Computed values

DFT-PBE predicts that LiAg₇ [Fm3̄m, #225] has an E_form of -0.08 eV per atom. PET-OMAD-S (machine-learned potential) gives Zr₂HfCN₂ [I4/mmm, #139] an E_form of -1.69 eV per atom. DFT-PBE gives AgHF2 [R-3m] an E_form of -1.31 eV per atom. DFT-r2SCAN predicts that ScGaAlN₃ [P3m1, #156] has an E_form of -1.24 eV per atom. DFT (LDA) predicts that CaGaGeH [P3m1, #156] has an E_form of -0.53 eV per atom. DFT (LDA) predicts that YScInN₃ [P3m1, #156] (remark: doubtful: it includes the strain energy of another functional's geometry) has an E_form of -1.49 eV per atom. PET-OMat-S (machine-learned potential) predicts that Ti₂WRu₃ [P4/mmm, #123] has an E_form of -0.42 eV per atom. In experiments on K2PtCl6 (Fm-3m), the formation enthalpy is -1252 kJ/mol (cubic). SCAN gives antifluorite potassium hexachloroplatinate (remark: doubtful: it includes the strain energy of another functional's geometry) an E_form of -1.48 eV per atom. DFT-r2SCAN gives HfTaNb₂C₄ [P4/mmm, #123] an E_form of -0.82 eV per atom. Experimentally, NbB2 (P6/mmm) has a formation enthalpy of -198 kJ/mol, or -0.683 eV/atom (298 K, calorimetry). DFT-PBE predicts that AlB2-type niobium diboride has an E_form of -0.73 eV per atom. PBE+rVV10L gives In5Sn [R32] (remark: doubtful: it includes the strain energy of another functional's geometry) an E_form of 0.01 eV per atom. DFT-PBEsol predicts that Ti4Mo2CN [P-3m1] has an E_form of -0.67 eV per atom. DFT (LDA) gives TaVC₂ [P6̄m2, #187] an E_form of -0.34 eV per atom. SevenNet-0 (machine-learned potential) predicts that NbTiCN [P3m1, #156] has an E_form of -0.82 eV per atom. DFT-r2SCAN gives Hf₂CSn MAX phase an E_form of -0.86 eV per atom. DFT-r2SCAN predicts that LaRuSi3 [I4mm] has an E_form of -0.73 eV per atom.